Tl$_{2}$SiP$_{2}$ [Ibam]; r2SCAN+rVV10; volume: 25.0 Å³ per atom
Ti$_{2}$H$_{3}$ [P4$_{2}$/mcm]; r2SCAN; volume: 8.2 Å³ per atom
triclinic copper tungstate; r2SCAN; volume: 11.1 Å³ per atom; vs experiment: volume 11.02 Å³/atom (diffraction)
Rb$_{5}$LiMoO$_{6}$ [P-4m2], non-spin-polarized; r2SCAN; volume: 25.3 Å³ per atom
VOsSb [F-43m]; r2SCAN; volume: 18.4 Å³ per atom
bismuth monofluoride [P-3m1]; r2SCAN; volume: 22.1 Å³ per atom
MgB$_{2}$C$_{2}$ [I4/mcm]; r2SCAN; volume: 9.1 Å³ per atom
TbNiAl$_{4}$Ge$_{2}$ [R-3m]; r2SCAN; volume: 18.4 Å³ per atom